{"compound": "rhombohedral MgSnAs2", "space_group": "No. 160", "system": "+1.5% uniaxial strain along [11-20]", "method": "DFT (PBE)", "cell volume per atom [A^3/atom]": 29}
{"compound": "orthorhombic TiTaMo2", "space_group": "No. 44", "system": "+1% biaxial strain in the (100) plane", "method": "EAM (force field)", "cell volume per atom [A^3/atom]": 17}
{"compound": "triclinic Ta2W2Se7Te", "space_group": "No. 1", "system": "+0.8% uniaxial strain along [001]", "method": "PBE+D3(BJ)", "remark": "doubtful: it relaxed to a cell whose proportions differ from the given one's by over 8%", "cell volume per atom [A^3/atom]": 21}
{"compound": "tetragonal WTiO4", "space_group": "No. 119", "system": "+1.5% biaxial strain in the (001) plane", "method": "rSCAN", "cell volume per atom [A^3/atom]": 11}
{"compound": "Mo3Sb2", "space_group": "R-3m", "method": "revTPSS", "cell volume per atom [A^3/atom]": 19}
{"compound": "tetragonal Pb2FeNbO6", "space_group": "No. 123", "system": "+0.8% biaxial strain in the (001) plane", "method": "DFT (PBEsol)", "remark": "doubtful", "cell volume per atom [A^3/atom]": 12}
{"compound": "trigonal TiO2", "space_group": "No. 152", "system": "+1.5% uniaxial strain along [0001]", "measured": "unstrained TiO2 (P42/mnm): volume 10.41 Å³/atom (diffraction)", "method": "DFT (PBE)", "cell volume per atom [A^3/atom]": 20}
{"compound": "monoclinic SiSn", "space_group": "No. 8", "system": "-2% biaxial strain in the (010) plane", "method": "PET-OMAD-S (machine-learned potential)", "cell volume per atom [A^3/atom]": 26}